[r²SCAN] Gd4Cu2O in I4/mmm, (112) surface: work function = 3.4 eV
[G0W0 with spin-orbit coupling] Cd2SnSiP4 in I-4: theoretical band gap = 1.9 eV
[r²SCAN] Rh2(SO4)3 in R-3: magnetic moment = 0.0 μB/atom
[the study of doping limits (r2SCAN+rVV10, against HSE06's band edges)] ScAl2AsTe3 in P3m1: p-type doping limit above the valence-band top = -0.62 eV, n-type doping limit below the conduction-band bottom = 0.50 eV
[r²SCAN] Al2WO6 in Pnma: volume = 10 Å³/atom
[GGA-PBEsol] Rh2TiIn in C2/m: theoretical band gap = 0.0 eV
[r2SCAN+D4] BiSbO2S in Pnma: density = 6.53 g/cm³, energy above competing phases = 106 meV/atom
[r²SCAN] BaNbSiN in P4/nmm: formation energy = -0.7 eV/atom
[a calculation of effective masses (r2SCAN on HSE06's structure, without spin-orbit coupling)] 3R-CuSCN: density-of-states mass of the electrons = 0.96 mₑ, density-of-states mass of the holes = 1.76 mₑ, mean hole mass = 0.95 mₑ, electrons' least distance to the next band, among the states near their edge = 0.75 eV, electron mass in the lightest direction = 0.66 mₑ, electron mass in the heaviest direction = 1.60 mₑ
[r2SCAN+rVV10] SnTeO4F2 in P-421m: formation energy = -1.7 eV/atom
[HSE] RbCuHfS3 in Cmcm, elements: metals: energy of the cheapest swap of two unlike atoms = 2.09 eV
[r²SCAN] WPN in P3m1, (01-12) facet (remark: may be polar): surface energy = 2.2 J/m2
[r²SCAN] CaAgTlIn in P21/m: density = 7.77 g/cm³, energy above competing phases = 55 meV/atom, cohesive energy = 2.67 eV/atom, states at Fermi level = 0.40 per eV per atom
[r²SCAN] La3Nb8O24 in C2/m: volume = 14 Å³/atom
[r2SCAN+rVV10] Li6ZnSi3Te2Se8 in C2: formation energy = -0.9 eV/atom
[r²SCAN] tetragonal PbTeO3: volume = 17 Å³/atom [experimental value: PbTeO3 (C2/c): volume 17.79 Å³/atom (diffraction)]
[r²SCAN] sinhalite (MgAlBO4): formation energy = -3.0 eV/atom
[r²SCAN] Ta3NbNi2 in Cmmm: root-mean-square Fermi velocity = 2.86 10⁵ m/s, plasma frequency along a = 4.00 eV, plasma frequency along b = 3.16 eV, plasma frequency along c = 3.42 eV
[r²SCAN] Y3AlThGe3O14 in R-3m, neutral O vacancy defect (VO), in the oxygen-rich limit: formation energy = 5.2 eV
[r²SCAN] Ni2In2O7 in Imma: shear modulus = 118 GPa, Young's modulus = 300 GPa
[r²SCAN] AcBeGe in P63/mmc: largest atomic moment = 0.15 μB, magnetisation = 0.10 T, size of the spin polarisation at Fermi level = 25 %
[r²SCAN] Ta2Co3Si in P63/mmc, (0001) facet: surface energy = 2.7 J/m2
[r2SCAN+rVV10] Hf4AlSb2N2 in P63/mmc, NSP calculation: volume = 18 Å³/atom
[r2SCAN+U+rVV10] Ni(BF4)F in P-1, (100) facet: ionization potential = 9.2 eV
[r2SCAN+rVV10] Rb2ZnBeFeTe4 in C2/c: bulk modulus = 25 GPa
[r²SCAN] LuNi3Cu2 in R3m, (10-14) facet, NSP calculation: surface energy = 2.0 J/m2
[HSEsol] Zn5Te4S in Imm2: theoretical least direct gap = 1.90 eV, theoretical band gap with spin-orbit coupling = 1.70 eV, density = 5.54 g/cm³, energy above competing phases = 30 meV/atom
[r²SCAN] Na2La2Cd4As2Se3S2 in R3m: volume = 27 Å³/atom
[r²SCAN] Ti4NbSe8 in P-3m1: density = 5.43 g/cm³, energy above competing phases = 48 meV/atom, cohesive energy = 4.74 eV/atom, states at Fermi level = 0.45 per eV per atom
[r²SCAN] Rb2TiO3 in Cmce: electron self-trapping energy = 0.60 eV, depth of the self-trapped electron's level = 1.66 eV, depth of the level of an electron self-trapped on Ti = 1.66 eV
[G0W0@r2SCAN] InAlTeO6 in P312: theoretical band gap by G0W0 = 4.67 eV
[r²SCAN] Li2Ga in P6/mmm: formation energy = -0.3 eV/atom [experimental value: Li2Ga (Cmcm): formation enthalpy -73.8 kJ/mol, or -0.255 eV per atom (by direct reaction calorimetry)]